Calculations on a nitrogen dopant on a boron site (site 2 of 5) in MgB₇ (space group C2/m) (1-in-56 replacement) with PET-OMat-S (machine-learned potential) yield an energy of substitution of -0.5 eV.
With mBEEF, we obtain for a neutral missing nitrogen atom (site 3 of 6) in NbTi₄ZrN₆ (space group P3m1) (48-atom host supercell) (remark: doubtful: the cells may differ in a second way, such as a distortion that only some of them made, so their differences needn't come from the stated change) a mean density of states in a window of roughly ±0.4 eV centred on E_F of 0.397 states/eV per atom.
With DFT-HSE06, we obtain for a neutral missing nitrogen atom (site 6 of 7) in TiZr₄Hf₂N₇ (space group Cm) (42-atom simulation cell, with respect to the elemental phases) (remark: doubtful: it includes the strain energy of another functional's geometry) a defect formation energy of 3.3 eV.
With MS-B86bl, we obtain for In₂FeSe₄ (101) (space group I4̄2m) (15.4 Å slab) an electron affinity of 5.0 eV.
With DFT-HSE06, we obtain for neutral interstitial mercury in Hg₃Cd₅S₄Se₄ (space group R3m) (48-atom host supercell) a theoretical largest E_g near the Fermi energy of 0.654 eV and a theoretical electronic gap between occupied and empty levels of 0.654 eV.
Calculations on Ni₂PdCo (112̄0) (space group P6̄m2) (7.7 Å slab) with BEEF-vdW yield a magnetic moment per atom of 0.9 μB/atom.
Calculations on an aluminum dopant on a silicon site (site 5 of 5) in Si₅C₇ (space group Pm) (1-in-20 replacement) with r²SCAN+D3(BJ) (remark: doubtful) yield an energy of substitution of 1.2 eV.
Calculations on Pd₃Y₂Mg (space group P4/mmm) with DFT-r2SCAN yield a theoretical E_gap of 0.0 eV.
With BEEF-vdW, we obtain for a neutral missing sodium atom in Ti₂NaO₄ (space group Fd3̄m) (28-atom simulation cell, with respect to the elemental phases) (remark: doubtful: it includes the strain energy of another functional's geometry) a defect formation energy of 1.5 eV.
Calculations on Hf substituting for Zr (site 1 of 2) in Zr3TiO8 (space group Cmmm) (1 in 6) with DD-RSH-CAM yield a theoretical largest E_g near the Fermi energy of 5.393 eV and a theoretical electronic gap between occupied and empty levels of 5.393 eV.
With mTASK, we obtain for a palladium dopant on a silicon site in tetragonal SiS₂ (1-in-8 replacement) a total spin magnetic moment of the cell of 1.995 Bohr magnetons and a maximum local spin moment of 0.648 Bohr magnetons.
Calculations on Ga₂Pd₂Ba₃ (100) (space group Immm) (8.7 Å slab) with WC yield a theoretical E_gap of 0.0 eV.
Calculations on Cu₅Pd₆V (space group Cmmm) with DFT-r2SCAN yield a heat of formation of -0.2 eV/atom.
Calculations on Au5In (space group R32) with SevenNet-l3i5 (machine-learned potential) yield a bulk elastic modulus of 117 GPa.
With DFT-HSE06, we obtain for CuCsBr₃ (space group C222₁) a theoretical largest E_g near the Fermi energy of 3.324 eV and a theoretical electronic gap between occupied and empty levels of 0.727 eV. Experimentally, it has a band gap of 1.8 eV (orthorhombic, face-sharing octahedral dimers, powder, 300 K, diffuse reflectance UV-Vis).
With DFT-r2SCAN, we obtain for a neutral missing barium atom (12-fold site) in 6H hexagonal perovskite Ta₂SrBa₃O₉ (30-atom host supercell) an avg. 1NN radial relaxation around the defect (+ outward, − inward) of 0.089 Å and a largest atomic shift in the host crystal of 0.198 Å.